DFT results

calcium silicon nitride (Pbca); r2SCAN0; computed minimum direct energy gap: 5.85 eV; vs measured: optical gap 4.5 eV (at an unstated temperature, by diffuse reflectance)
cubic vacancy-ordered double perovskite rubidium hexaiodotellurate; RPBE; computed minimum direct energy gap: 1.87 eV
orthorhombic palladium disulfide (Pbca), on the r2SCAN structure; B3LYP (remark: it relaxed far from the starting structure); computed minimum direct energy gap: 2.38 eV
chalcopyrite cadmium silicon arsenide; HSE06; computed minimum direct energy gap: 1.47 eV; vs measured: band gap 1.6 eV
Pb₄Ga₄GeS₁₂ (P4̄2₁c); r2SCAN-L; computed minimum direct energy gap: 2.63 eV; vs measured: band gap 2.28 eV (optical absorption edge)
osmium digermanide (C2/m); HSE06; computed minimum direct energy gap: 0.87 eV
B1 strontium telluride, on the r2SCAN+rVV10 structure; r2SCANh; computed minimum direct energy gap: 3.40 eV; vs measured: smallest direct gap 3.6 eV (optical spectroscopy)
NaB₁₅ (Imma), on the HSE06 structure; QSGW; computed minimum direct energy gap: 1.00 eV
orthorhombic zinc monoarsenide; HSE06; computed minimum direct energy gap: 1.42 eV
LBO (LiB3O5) (Pna21), on the r2SCAN structure; LC-ωPBE; computed minimum direct energy gap: 14.09 eV; vs measured: band gap 7.78 eV (298 K, direct)
Cs2ZnSn3Se8 (P212121), on the r2SCAN+rVV10 structure; G₀W₀@HSE06; computed minimum direct energy gap: 2.66 eV; vs measured: band gap 2.12 eV (orthorhombic)
HgCl (I4/mmm), on the r2SCAN+rVV10 structure; HSE06; computed minimum direct energy gap: 3.93 eV
zirconium triselenide (P2₁/m), on the r2SCAN+rVV10 structure; G₀W₀@r2SCAN; computed minimum direct energy gap: 1.56 eV
CaTa₄O₁₁ (P6₃22), on the r2SCAN structure; G₀W₀@PBE; computed minimum direct energy gap: 5.36 eV; vs measured: band gap 4.5 eV (optical transmission)
alpha-NaVO3 (C2/c); HSE06; computed minimum direct energy gap: 5.06 eV; vs measured: band gap 3.1 eV (powder, 295 K, diffuse reflectance)
K₂ZnSn₂Se₆ (P4/ncc), on the r2SCAN+rVV10 structure; G₀W₀@HSE06; computed minimum direct energy gap: 3.31 eV
iseite (Mn₂Mo₃O₈); HSEsol; computed minimum direct energy gap: 2.56 eV
wurtzite magnesium telluride, on the r2SCAN+rVV10 structure; DD-RSH-CAM with spin-orbit coupling; computed minimum direct energy gap: 3.79 eV; vs measured: band gap 3.49 eV (β, wurtzite, direct)
BaIn₂O₄ (P2₁/c); revPBE; computed minimum direct energy gap: 1.25 eV; vs measured: band gap 2.8 eV (monoclinic, powder, diffuse reflectance)
half-Heusler ZrCoSb; HSE06+D3; computed minimum direct energy gap: 2.59 eV
Pb5S2I6 (C2/m), on the r2SCAN+rVV10 structure; PBE0; computed minimum direct energy gap: 3.10 eV; vs measured: optical gap 2.0 eV (approximate value, reflection spectra)
BaV₆O₁₁ (P6₃/mmc); B3LYP; computed minimum direct energy gap: 1.95 eV
Hg₃AsS₄Cl (P6₃mc); rVV10; computed minimum direct energy gap: 1.56 eV
Bi₆Cu₃S₁₀I (Pnma); B3LYP (remark: it relaxed far from the starting structure); computed minimum direct energy gap: 1.62 eV